YbPS4 (I41/acd): theory against experiment

Volume: calculated: DFT-r2SCAN 22.79 Å³/atom | expt.: 22.49 Å³/atom (diffraction)